* tetragonal calcium iridium gallium germanide (CaIr₂GaGe) (P4/nmm): r2SCAN volume 17.9 Å³ per atom
* rhombohedral ZrNBr (R-3m): r2SCAN+rVV10 volume 18.7 Å³ per atom; vs lab value: ZrNBr (Pmmn): volume = 21.37 Å³/atom (diffraction)
* tetragonal barium magnesium fluoride (Ba₂MgF₆) (I4/mmm): r2SCAN volume 14.8 Å³ per atom
* rhombohedral GaGeSe (R-3m): r2SCAN+rVV10 volume 24.1 Å³ per atom